According to BLYP, γ-WO$_3$ has a heat of formation of -2.35 eV atom⁻¹. When it is measured, the formation enthalpy is -840 kJ/mol (yellow, 298 K).
According to PBE+D3, orthorhombic GdFeO3 has a frequency of the highest optical mode at Γ with LO–TO splitting of 557 cm-1.
At the revPBE+D3 level, CoPt3 (Pm-3m) shows a spin moment per Co atom of 2.06 μB and a spin moment per Pt atom of 0.11 μB. Measurements on it find an ordered moment of 1.64 μB (Cu3Au type, for Co, atomically ordered) and an ordered moment of 0.26 μB (for Pt, polarized neutron diffraction).
According to SCAN, W5Si3-type Cr$_5$Si$_3$ has an a-axis lattice constant of 9.156 Å and a c-axis length of 4.635 Å. In the lab, it shows a = 9.19 Å (tI32).
At the GGA-PBE level, NaCl-type LiBr shows a TO phonon frequency at Γ of 141 cm-1. In experiments on it, the zone-centre TO phonon is 170.9 cm⁻¹ (300 K).
At the GGA-PBE level, β-UO$_3$ shows a mean atomic volume of 16.0 Å³/atom. As measured, UO3 (Pm-3m) has a volume of 18.06 Å³/atom (diffraction).
At the DD-r2SCANH with spin-orbit coupling level, Tl$_2$Hg$_3$Te$_4$ (C2/c, no. 15) (geometry: r2SCAN-rVV10) shows a theoretical direct gap E$_g$^dir of 1.16 eV. As measured, it has an optical gap of 0.9 eV (at an unstated temperature).
According to vdW-DF2, kamiokite (Fe$_2$Mo$_3$O$_8$) has a total magnetic moment per atom of 0.02 Bohr magnetons per atom.
According to r²SCAN, CsCl-type CsBr (Pm-3m) has a longitudinal sound velocity of 2.52 km/s, a transverse sound velocity of 1.45 km/s and a Debye temperature of 140 K. As measured, it has a longitudinal speed of sound of 2.491 km/s (CsCl type, single crystal, 286 K, Hill average of single-crystal constants, ultrasonic pulse), a transverse speed of sound of 1.413 km/s (CsCl type, single crystal, 286 K, Hill average of single-crystal constants, ultrasonic pulse) and a Debye temperature of 118 K (CsCl type, 298 K, diffraction, X-ray Debye-Waller factors).
According to r²SCAN, wurtzite-derived Zn$_2$PN$_3$ has a heat of formation of -0.52 eV atom⁻¹.
At the PET-OMat, harmonic, on a structure that the potential relaxed and DFT didn't level, tetragonal Na3PS4 (P-421c) (remark: without LO-TO splitting) shows a top zone-centre optical mode of 537 cm-1. Experimentally, it has a highest zone-centre phonon of 570 cm⁻¹ (powder, 100 K, Raman).
According to DD-r2SCANH, TlBiTe$_2$ (R-3m, no. 166) (geometry: r2SCAN-rVV10) has a theoretical direct gap E$_g$^dir of 0.70 eV.
At the optB88-vdW level, MnPt (P4/mmm) shows a heat of formation of -0.48 eV atom⁻¹.
At the HSE06 level, Ag$_8$SnSe$_6$ (Pmn2$_1$, no. 31) (remark: it relaxed far from the starting structure) shows a theoretical direct gap E$_g$^dir of 0.74 eV. Experiment gives it an optical gap of 0.83 eV (β', 295 K, absorption edge).
At the revTPSS level, fluorite CaF$_2$ shows a longitudinal sound velocity of 6.56 km/s, a transverse sound velocity of 3.62 km/s and a Debye temperature of 500 K. Experiment gives it a longitudinal speed of sound of 6.655 km/s (fluorite, 298 K, Hill average of single-crystal constants, pulse ultrasonic), a transverse speed of sound of 3.67 km/s (295.5 K, Hill average of single-crystal constants) and a Debye temperature of 474 K (fluorite, calorimetric).
According to r²SCAN, ZnTe (remark: without LO-TO splitting) has a top zone-centre optical mode of 176 cm-1. Experimentally, it has a highest zone-centre phonon of 176.8 cm⁻¹ (inelastic neutron scattering at room temperature).
According to BEEF-vdW, CuCd(SeO$_3$)$_2$ (P2$_1$/c, no. 14) (remark: in its own antiferromagnetic order) has a total magnetic moment per atom of 0.00 Bohr magnetons per atom.
At the revPBE+D3 level, HoPO4 (I41/amd) (remark: 4f levels left out) shows a theoretical direct gap E$_g$^dir of 6.17 eV.
At the r2SCAN+rVV10 level, α-CsCl (Pm-3m) shows an orientation-averaged shear modulus G of 12.9 GPa, an E (polycrystalline average) of 32.2 GPa, a polycrystalline Poisson's ratio ν of 0.247, a C$_{11}$ of 40.5 GPa, a C$_{12}$ of 11.6 GPa and a C$_{13}$ of 11.6 GPa. Measurements on it find a shear modulus of 10 GPa (cubic, polycrystal, 293 K), a Young's modulus of 25 GPa, a Poisson's ratio of 0.266 (CsCl type, 298 K, Hill average from single-crystal constants, ultrasonic pulse), a C11 of 36.44 GPa (single crystal, 298 K) and a C12 of 8.82 GPa (CsCl type, single crystal, 298 K).
According to r2SCAN+rVV10, Ba$_4$Ge$_3$S$_9$Cl$_2$ (P6$_3$, no. 173) has an energy required to separate the solid into free neutral atoms of 4.49 eV atom⁻¹.
According to LDA, β-NaFeO2-type LiGaS$_2$ has a heat of formation of -1.07 eV atom⁻¹.
At the G0W0@r2SCAN level, Cd$_4$As$_2$I$_3$ (Pa-3, no. 205) (geometry: r2SCAN-rVV10) shows a theoretical direct gap E$_g$^dir of 2.35 eV.
At the LDA level, Tl$_2$Hg$_3$Se$_4$ (C2/c, no. 15) shows a theoretical VBM–CBM gap of 0.74 eV. As measured, Tl2Hg3Se4 (C2/c) has an optical gap of 1.57 eV (at an unstated temperature).
According to HSE06+D3, Ni3P (I-4) has a mean atomic volume of 10.3 Å³/atom. In the lab, it shows a volume of 10.98 Å³/atom (diffraction).